{"compound": "Ge4STeSe2", "space_group": "#6", "system": "-1.5% biaxial strain in the (001) plane, other dimensions held", "method": "PBE0@PBE", "theoretical band gap [eV]": 1.6}
{"compound": "CuCoAl2", "space_group": "P4/mmm", "method": "DFT (r2SCAN)", "density of states within about 0.2 eV of the Fermi level [states/eV per atom]": 0.443, "mean Fermi velocity [10⁵ m/s]": 4.454}
{"compound": "MgAuAl", "space_group": "F-43m", "method": "MACE-MPA-0 (machine-learned potential)", "energy of formation [eV per atom]": -0.4}
{"compound": "Pt2Si", "space_group": "I4/mmm", "method": "PET-OMat-S (machine-learned potential)", "volume [Å³ per atom]": 16, "experimental value": "volume = 15.49 Å³/atom (diffraction)"}
{"compound": "TaVN2", "space_group": "P4/mmm", "method": "PET-OMat-S (machine-learned potential)", "energy of formation [eV per atom]": -1.0}
{"compound": "TlKBr2", "space_group": "#164", "method": "DFT-PBEsol", "bulk modulus [GPa]": 18}
{"compound": "PbGeAs2", "space_group": "#156", "method": "PBE+D3(BJ)", "volume [Å³ per atom]": 30}
{"compound": "AlBN2", "space_group": "#115", "method": "HSE06@PBE", "theoretical smallest direct gap [eV]": 4.463}
{"compound": "V2SiN", "space_group": "P4/mmm", "method": "TPSS", "remark": "not the ground state", "net moment [μB per atom]": 0.2}
{"compound": "LiAlSn2P4", "space_group": "I-4", "system": "at 3 GPa", "method": "HSE06@PBE", "theoretical smallest direct gap [eV]": 2.041}
{"compound": "Ni2SSe", "space_group": "#156", "method": "DFT-PBEsol", "elastic constant C44 [GPa]": -23.97}
{"compound": "Ti3ZrO8", "space_group": "#1", "method": "B3LYP", "theoretical smallest direct gap [eV]": 4.412}
{"compound": "FeTh2S5", "space_group": "#15", "system": "spins alternating (001) planes", "method": "rSCAN", "theoretical band gap [eV]": 0.9}
{"compound": "AlNi2Co", "space_group": "#166", "method": "r²SCAN+rVV10", "net moment [μB per atom]": 0.7}
{"compound": "Mo2W", "space_group": "#69", "system": "+1.5% uniaxial strain along [001]", "method": "DFT-PBEsol", "longest distance from Mo to its first shell of neighbours [Å]": 2.743, "mean transverse strain [%]": -0.454}
{"compound": "stannic selenide (SnSe2)", "system": "two-dimensional crystal", "method": "DFT-PBEsol", "work function [eV]": 5.7}
{"compound": "Cr2ZrN3", "space_group": "#164", "system": "on the lattice of ZrTi2N3", "method": "optB86b-vdW", "remark": "doubtful", "density of states within about 0.2 eV of the Fermi level [states/eV per atom]": 0.240, "spin polarisation near the Fermi level [%]": -13.13}
{"compound": "MoCaSr2O6", "space_group": "#225", "system": "on the lattice of Ba2CaMoO6", "method": "DFT-PBEsol", "mean distance to the nearest neighbour [Å]": 2.164, "mean distance from the Sr site to its 12 nearest neighbours [Å]": 2.962}
{"compound": "Mg4CdO5", "space_group": "I4/mmm", "system": "on the lattice of Mg4ZnO5", "method": "DFT-PBEsol", "mean electron mass [electron masses]": 0.37}
{"compound": "Sc2Al3B3N8", "space_group": "Pm", "method": "LAK", "mean electron mass [electron masses]": 1.71}
{"compound": "BaCa2PbO", "space_group": "P4/mmm", "system": "+1% biaxial strain in the (100) plane", "method": "SevenNet-0 (machine-learned potential)", "remark": "without LO-TO splitting", "top optical phonon [cm⁻¹]": 250}
{"compound": "copper scandium oxide (CuScO2)", "space_group": "#194", "system": "on the lattice of CuGaO2", "method": "DFT-PBEsol", "remark": "without LO-TO splitting", "top optical phonon [cm⁻¹]": 831}
{"compound": "SnMg2GeO6", "space_group": "#146", "system": "+1% uniaxial strain along [11-20]", "method": "r²SCAN+rVV10", "mean electron mass [electron masses]": 0.32}
{"compound": "ScAlO3", "space_group": "C2/c", "method": "DFT-PBE", "volume [Å³ per atom]": 10, "experimental value": "ScAlO3 (Pnma): volume = 9.30 Å³/atom (283 K, diffraction)"}
{"compound": "RuCoPtNi", "space_group": "Pmmm", "method": "DFT (r2SCAN)", "density of states within about 0.2 eV of the Fermi level [states/eV per atom]": 0.441, "mean Fermi velocity [10⁵ m/s]": 4.990, "spin polarisation near the Fermi level [%]": -22.49, "largest spin moment on one atom [μB]": 2.249}
{"compound": "orthorhombic perovskite barium titanium oxide", "system": "-1.2% biaxial strain in the (100) plane", "method": "DFT (r2SCAN)", "theoretical band gap [eV]": 2.4, "experimental value": "unstrained BaTiO3 (P4mm): band gap = 3.3 eV"}
{"compound": "ReW3V4Zr4", "space_group": "#12", "system": "+2% uniaxial strain along [100], other dimensions held", "method": "AM05", "energy relative to the unstrained cell [meV/atom]": 5.953, "uniaxial stress, positive in tension [GPa]": 5.240}
{"compound": "GaIn2ScO6", "space_group": "#146", "method": "DFT (LDA)", "energy of formation [eV per atom]": -2.5}
{"compound": "AlV2Ti2N3", "space_group": "#186", "method": "DFT-PBE", "density of states within about 0.4 eV of the Fermi level [states/eV per atom]": 0.571}
{"compound": "α-germanium(II) selenide", "method": "DFT (LDA)", "volume [Å³ per atom]": 21, "experimental value": "volume = 22.91 Å³/atom (diffraction)"}
{"compound": "SnRu2PbO6", "space_group": "#123", "method": "DFT (LDA)", "remark": "doubtful", "density of states at the Fermi level [states/eV per atom]": 1.112, "largest spin moment on one atom [μB]": 0.001}
{"compound": "Sr2ZnN2", "space_group": "I4/mmm", "system": "+2% biaxial strain in the (001) plane", "method": "HSE06@PBE", "theoretical band gap [eV]": 1.8}